Computed values

With MACE-MPA-0 (machine-learned potential), we obtain for α-Sn (space group Fd-3m) (remark: without LO-TO splitting) an ω_max(Γ) of 158 cm^-1. Measurements on Sn (diamond cubic (alpha-Sn), Fd-3m) find a highest zone-centre phonon of 198 cm⁻¹ (film, 300 K, Raman spectroscopy).

With PET-MAD-S 1.6 (machine-learned potential), we obtain for Ga2AlAs3 (space group P-4m2, No. 115) a volume per atom of 22.9 Å³/atom.

Calculations on cristobalite-like BPO4 with PBEsol+D3(BJ) yield a volume per atom of 10.4 Å³/atom. In experiments on it, the volume is 10.38 Å³/atom (diffraction).

With revTPSS, we obtain for CSi5 (space group P-6m2, No. 187) (ε_biax = -0.5% in the (0001) plane) a mean density of states in a window of roughly ±0.4 eV centred on E_F of 0.137 states/eV per atom.